DFT results

crystal & symmetry & case & method & remark & result & measured \\
\hline
Ru$_2$PtNiSi$_4$ & Pm & - & r2SCAN & doubtful: it includes the strain energy of another functional's geometry & E$_f$ -0.65 eV/atom & - \\
wurtzite AlN & P6$_3$mc & - & HSE03 & - & calculated direct gap E$_g$,dir 5.162 eV & band gap = 6.2 eV (2H, 300 K) \\
Zr$_4$CP$_4$ & I4/mmm & - & PBEsol & - & minimum optical phonon frequency ω$_{min}$ at the Γ point (imaginary modes negative) 28.47 cm^-1 & - \\
InGaSe2Te & R3m & at 1 GPa & PBE+rVV10L & - & calculated bandgap 0.00 eV & - \\
GeSiN$_2$O & Cm & (001) in-plane biaxial strain of -2.4% & GW (G₀W₀@PBEsol) & - & calculated direct gap E$_g$,dir 6.511 eV & - \\
cubic BaTiO3 & Pm-3m & - & PBE0 & - & calculated direct gap E$_g$,dir 4.017 eV & band gap = 3.41 eV (thermal gap from high-temperature equilibrium conductivity (above 600 C), conductivity minimum vs PO2) \\
TiNbO$_4$ & Pmn2$_1$ & +2.4% (100) biaxial strain, out-of-plane dimension fixed & PBEsol & - & average DOS within approximately ±0.4 eV of the Fermi level 0.416 states/eV per atom; strain energy 17.73 meV per atom; mean in-plane stress σ$_∥$ (positive = tensile) 10.46 GPa & - \\
roquesite (CuInS$_2$) & - & - & MACE-MPA-0 (machine-learned potential) & - & average volume per atom 21.9 Å^3/atom & volume = 21.22 Å³/atom (diffraction) \\
rock-salt NdS & - & (001) in-plane biaxial strain of +1% & PET-OMat-S (machine-learned potential) & - & average volume per atom 24.2 Å^3/atom & unstrained NdS (Fm-3m): volume = 23.03 Å³/atom (diffraction) \\
C15 ZrV2 & Fd-3m & - & LDA+SOC & - & average DOS within approximately ±0.2 eV of the Fermi level 2.006 states/eV per atom & - \\
InCuAl$_2$O$_4$ & P$\bar{6}$m2 & in the unit cell of InCuGa$_2$O$_4$ & LDA & - & minimum optical phonon frequency ω$_{min}$ at the Γ point (imaginary modes negative) 62.28 cm^-1 & - \\
CrAs & P6$_3$/mmc & - & PBEsol & - & average DOS within approximately ±0.2 eV of the Fermi level 0.616 states/eV per atom; average band velocity magnitude at E$_F$ 4.082 10⁵ m/s; spin polarization ratio near the Fermi energy 25.81 %; largest local magnetic moment (spin contribution) 2.445 μB & CrAs (MnP type): ordered moment = 1.7 μB (for Cr, double-helix order) \\
ZnGeN$_2$ & P3m1 & - & PBE & - & E$_f$ -0.12 eV/atom & - \\
L12 Fe$_3$Pt & - & (001) in-plane biaxial strain of +2% & r2SCAN & - & minimum optical phonon frequency ω$_{min}$ at the Γ point (imaginary modes negative) 108.8 cm^-1 & - \\
BePbSeS & Pmm2 & in the unit cell of BeCdSeS & PBEsol & - & average DOS within approximately ±0.2 eV of the Fermi level 0.123 states/eV per atom & - \\
CdCl$_2$ & - & isolated sheet, uniaxially strained in-plane by +1%, normal to a shortest lattice vector & PBE & without LO-TO splitting & maximum zone-center phonon frequency (no LO-TO splitting) 222 cm^-1 & - \\
ordered AlP$_{0.2}$As$_{0.8}$ & R3m & - & revTPSS & - & electron effective mass 0.31 m_0 & - \\
Mn2AlB2 MAB phase & Cmmm & - & MS2 & - & magnetic moment 0.00 μ_B/atom & - \\
BiGaSeTe$_2$ & - & isolated sheet, in the unit cell of BiSbSeTe$_2$ & LDA & - & EA 4.55 eV & - \\
MgSnO2 & P4mm & - & vdW-DF & - & E$_f$ -1.91 eV/atom & - \\
rutile SnO$_2$ & P4$_2$/mnm & (001) in-plane biaxial strain of +0.8% & PBE & - & calculated direct gap E$_g$,dir 0.622 eV & unstrained SnO2 (P42/mnm): band gap = 3.6 eV (300 K, optical) \\
RbVCl$_3$ & P6$_3$/mmc & - & PBE & - & a-axis length 7.143 Å; unit-cell parameter c 6.241 Å; crystallographic density D$_x$ 2.924 g/cc; avg. NN distance r$_{NN}$ 2.708 Å; shortest Rb–neighbor distance in the first coordination shell 3.573 Å; distance from rubidium to the furthest atom in its first coordination sphere 3.808 Å & a = 7.051, c = 5.985 Å (diffraction) \\
SrZrFe$_4$ & F$\bar{4}$3m & at a pressure of 12 GPa & revPBE & - & magnetic moment 0.98 μ_B/atom & - \\
Ta2O5 & I4/mmm & at 6 GPa & PBE & - & average volume per atom 18.3 Å^3/atom & Ta2O5 (Pmmm) at ambient pressure: volume = 12.73 Å³/atom (diffraction) \\